r2SCAN run on monoclinic Al2In4N4SbP in Cm finished: cell volume per atom = 18 A^3/atom
MACE-MPA-0 (machine-learned potential) run on Rb2KTa2NbO9 in P3m1 finished: cell volume per atom = 14 A^3/atom
WC run on triclinic Rb2AlGaSe3S in P1 finished: cell volume per atom = 31 A^3/atom
PET-OMat-S (machine-learned potential) run on hexagonal Ti3Co2Au3 in P-62m finished: cell volume per atom = 15 A^3/atom
PBEsol run on orthorhombic Y2Ni2Ga in Immm finished: cell volume per atom = 18 A^3/atom
vdW-DF2 run on tetragonal H8N2IBr in P4mm finished: cell volume per atom = 13 A^3/atom
SevenNet-0 (machine-learned potential) run on hexagonal HfPdAs in P-62m finished: cell volume per atom = 17 A^3/atom
r2SCAN run on Ti4Fe4CoIr3In4 in P-43m (remark: doubtful) finished: cell volume per atom = 15 A^3/atom
HSE06 run on hexagonal Na3Ba3SbBi2 in P-62m finished: cell volume per atom = 37 A^3/atom
PBEsol run on rhombohedral Zr2V3Ir in R-3m finished: cell volume per atom = 16 A^3/atom
HSE06 run on orthorhombic Au2CuPbTe4 in Fmm2 finished: cell volume per atom = 31 A^3/atom
r2SCAN run on orthorhombic BaYb2NiO5 in Immm (remark: doubtful) finished: cell volume per atom = 13 A^3/atom [expt.: volume = 13.11 Å³/atom (diffraction)]
MACE-MPA-0 (machine-learned potential) run on CrPdPt2 in P4/mmm finished: cell volume per atom = 15 A^3/atom
r2SCAN run on LaCO3F in P-62m finished: cell volume per atom = 12 A^3/atom
r2SCAN run on Ca2MgCu4 in I4/mcm finished: cell volume per atom = 20 A^3/atom
HSE06 run on orthorhombic ordered SrS0.25Te0.75 in Cmmm finished: cell volume per atom = 35 A^3/atom
PBEsol run on orthorhombic LaFePtB2 in F222 (remark: doubtful: it relaxed to a cell whose proportions differ from the given one's by over 8%) finished: cell volume per atom = 14 A^3/atom
r2SCAN+rVV10 run on rhombohedral PtNi2Te3Se3 in R3 finished: cell volume per atom = 21 A^3/atom
MS-B86bl run on triclinic InAgAs2 in P-1 finished: cell volume per atom = 22 A^3/atom
PBEsol run on orthorhombic TaWMo2 in Immm finished: cell volume per atom = 16 A^3/atom
PET-MAD-S 1.6 (machine-learned potential) run on Ti3Nb3GeSi2 in P-62m finished: cell volume per atom = 16 A^3/atom
r2SCAN+rVV10 run on cubic RuCoGaGe in F-43m finished: cell volume per atom = 13 A^3/atom
r2SCAN run on CaAu5GaGe in Imm2 finished: cell volume per atom = 20 A^3/atom
r2SCAN run on orthorhombic CdHg2S2Se in Cmc21 finished: cell volume per atom = 27 A^3/atom
PBEsol run on tetragonal Ba2Ag2CoO2Se2 in I4/mmm finished: cell volume per atom = 19 A^3/atom [expt.: volume = 19.85 Å³/atom (298 K, diffraction)]
r2SCAN+rVV10 run on rhombohedral NaBaSr3Ta3O12 in R-3m finished: cell volume per atom = 13 A^3/atom
PBEsol run on tetragonal RhAg2Zn5 in I4/mmm finished: cell volume per atom = 14 A^3/atom
vdW-DF2 run on monoclinic Na2LaYS4 in P2/m finished: cell volume per atom = 25 A^3/atom
SevenNet-l3i5+D3(BJ) (machine-learned potential) run on trigonal Li6Sn2SiF18 in P3 finished: cell volume per atom = 11 A^3/atom
HISS run on orthorhombic Gd2Pd4Si3Ge in Amm2 finished: cell volume per atom = 17 A^3/atom
PET-MAD-S 1.6 (machine-learned potential) run on Sr3Ca3SnSi2 in P-62c finished: cell volume per atom = 32 A^3/atom
PBEsol run on orthorhombic SrO3 in Aea2 finished: cell volume per atom = 14 A^3/atom